Computed values

Within DFT-HSE06, ordered IrRhZnAl0.75In0.25 (P-42m, no. 111) (remark: doubtful) is found to have a density of states within about 0.4 eV of the Fermi level of 0.229 states/eV per atom.

VFePtPd(100) surface (I-4m2, no. 119) (slab thickness = 5.6 Å) was studied in r²SCAN+rVV10 (remark: doubtful), where its calculated band gap equals 0.0 eV.

NbCo2Ni (R-3m, no. 166) was studied in DFT-PBEsol, where its elastic constant C13 equals 148.2 GPa, its elastic constant C33 equals 441.9 GPa, its elastic constant C44 equals 108.8 GPa, its largest spin moment on one atom equals 0.220 μB, its Poisson's ratio (Hill average) equals 0.288 and its longitudinal speed of sound in a polycrystal equals 6.511 km/s.

A neutral Ni-site vacancy (V_Ni) in TaNi3 (P6_3/mmc, no. 194) (24 atoms/cell) was studied in DFT-PBEsol, where its density of states within about 0.4 eV of the Fermi level equals 0.567 states/eV per atom.

Pt3AgCu4 (Pmm2, no. 25) was studied in DFT (LDA), where its density of states within about 0.4 eV of the Fermi level equals 0.540 states/eV per atom.

Within DFT-HSE06, substitutional Te on the S site (Te_S) in CuAu-ordered copper indium sulfide (P-4m2, no. 115) (sublattice concentration 1/16) is found to have a calculated widest gap near the Fermi level of 1.091 eV and a calculated gap between filled and empty levels of 1.091 eV. In the lab, undoped CuInS2 (chalcopyrite, I-42d) shows a band gap of 1.43 eV.

Ti4AuInC2 (P-6m2, no. 187) was studied in DFT-PBEsol, where its formation energy equals -0.7 eV/atom.

ordered TaWS3.5Te0.5 (P3m1, no. 156) was studied in r²SCAN+D3(BJ)-ATM+SOC, where its density of states within about 0.4 eV of the Fermi level equals 0.337 states/eV per atom.

tungsten tetraboride (P6_3/mmc, no. 194) was studied in r²SCAN-L, where its density of states within about 0.2 eV of the Fermi level equals 0.097 states/eV per atom.

Within vdW-DF2, Na2ZrGe2SO6 (P1) (far pair) (remark: doubtful: it includes the strain energy of another functional's geometry) is found to have an interaction energy of the pair (negative for attraction) of 0.634 eV.

YGa3Al2 (P-3m1, no. 164) was studied in MACE-MPA-0 (machine-learned potential) (remark: without LO-TO splitting), where its highest zone-center phonon frequency equals 242 cm-1.

A neutral As-site vacancy (V_As) in Ti4As3 (I-43d, no. 220) (28 atoms/cell) was studied in DFT-PBEsol, where its density of states within about 0.4 eV of the Fermi level equals 0.742 states/eV per atom.

CaPdRuGe2 (I-4m2, no. 119) was studied in rev-vdW-DF2, where its density of states within about 0.4 eV of the Fermi level equals 0.418 states/eV per atom.

Ca2Rh3Al (R-3m, no. 166) was studied in DFT-HSE06, where its density of states within about 0.4 eV of the Fermi level equals 0.388 states/eV per atom.

Within DFT-HSE06, a neutral F vacancy (site 3 of 3) in KFeAgF6 (C2) (27-atom cell) (remark: doubtful: the cells may be in different spin or electronic states, so their differences needn't come from the stated change) is found to have a calculated widest gap near the Fermi level of 1.822 eV, a calculated gap between filled and empty levels of 1.822 eV and a net spin moment of the cell of 15 μB.

Within TASK, substitutional Fe on the Ni site (Fe_Ni) in Sc4IrNi2Cu (R-3m, no. 166) (dopant: Fe, 25%) is found to have a density of states within about 0.4 eV of the Fermi level of 0.527 states/eV per atom.

Within SevenNet-0 (machine-learned potential), SrNi2F6 (P-31m, no. 162) is found to have an elastic constant C44 of 32.45 GPa, a Poisson's ratio (Hill average) of 0.343, a longitudinal speed of sound in a polycrystal of 5.059 km/s, a transverse speed of sound in a polycrystal of 2.476 km/s and an elastic Debye temperature of 341.1 K.

A neutral Al-site vacancy (V_Al) (next to 4 Ag and 8 Al) in Ag3Al5 (P2/m, no. 10) (32 atoms/cell) was studied in DFT-r2SCAN, where its mean outward shift of the defect site's first shell of neighbours equals -0.041 Å and its largest shift of a host atom equals 0.052 Å.

IrCo10Ni3 (P3m1, no. 156) was studied in SevenNet-0 (machine-learned potential), where its shear modulus (Hill average) equals 69.43 GPa, its Young's modulus (Hill average) equals 182.8 GPa, its elastic constant C11 equals 267.4 GPa, its elastic constant C12 equals 152.6 GPa, its elastic constant C13 equals 87.90 GPa and its elastic constant C33 equals 300.2 GPa.

Within optPBE-vdW, RuCo3(11-20) surface (P-6m2, no. 187) (slab thickness = 3.8 Å) (remark: doubtful: it includes the strain energy of another functional's geometry) is found to have a surface energy of 2.7 J/m2.

A neutral Zn-on-Bi antisite defect (Zn_Bi) in AgZnBi (C2/m, no. 12) (24-atom supercell, referenced to the pure elements) was studied in DFT-HSE06 (remark: doubtful: it includes the strain energy of another functional's geometry), where its formation energy equals 0.2 eV.

Zr2RuZn(110) surface (P4/mmm, no. 123) (slab thickness = 4.6 Å) was studied in TASK, where its work function equals 3.5 eV.

Within DFT-r2SCAN, Zr5Te4 (I4/m, no. 87) is found to have a lattice constant a of 10.86 Å and a lattice constant c of 3.880 Å. Experimentally, it has a = 10.766, c = 3.842 Å (293 K, diffraction).

Substitutional Ag on the Sn site (Ag_Sn) (site 2 of 2) in PbSn4Te5 (C2/m, no. 12) (sublattice concentration 1/12) was studied in SCAN+rVV10 (remark: doubtful: it includes the strain energy of another functional's geometry), where its substitution energy equals 0.4 eV.

Within HSE03, ScAg3Zn8 (P3m1) (remark: doubtful) is found to have an energy of mixing from ScZn2 and AgZn2 in the P63/mmc structure of -11.76 meV/atom.

Within r²SCANh, Co substituting for Cu in Sr2Cu2HfSe5 (C2/m) (16.7% Co) is found to have a calculated widest gap near the Fermi level of 0.735 eV, a calculated gap between filled and empty levels of 0.735 eV, a net spin moment of the cell of 2 μB and a largest spin moment on one atom of 1.967 μB.

Within DFT-PBEsol, Ca6PdAu5 (Cmmm) is found to have a lowest optical phonon at the zone centre (negative if imaginary) of 28.88 cm⁻¹.

Within r²SCAN+rVV10, Hg substituting for Al (3-fold site) in IrAl3 (P63/mmc) (16.7% Hg) is found to have a density of states within about 0.4 eV of the Fermi level of 0.165 states/eV per atom.

Within DFT-r2SCAN, substitutional Bi on the Sb site (Bi_Sb) in Ba3MnSb2O9 (P-3m1, no. 164) (sublattice concentration 1/4) is found to have a density of states within about 0.4 eV of the Fermi level of 0.069 states/eV per atom, a spin polarisation near the Fermi level of 81.37 %, a net spin moment of the cell of 7.946 μB and a largest spin moment on one atom of 4.372 μB.

Within EV93, Co3Si(100) surface (I4/mmm, no. 139) (slab thickness = 7.1 Å) is found to have a density of states within about 0.2 eV of the Fermi level of 1.156 states/eV per atom, a spin polarisation near the Fermi level of -59.80 % and a largest spin moment on one atom of 1.798 μB.

ZrPo(10-10) surface (P6_3/mmc, no. 194) (slab thickness = 16.3 Å) was studied in BLYP (remark: doubtful: it includes the strain energy of another functional's geometry), where its surface energy equals 0.2 J/m2.

NbAu2Zn3(101) surface (P4/mmm, no. 123) (slab thickness = 5.5 Å) was studied in MACE-MPA-0 (machine-learned potential), where its surface energy equals 1.1 J/m2.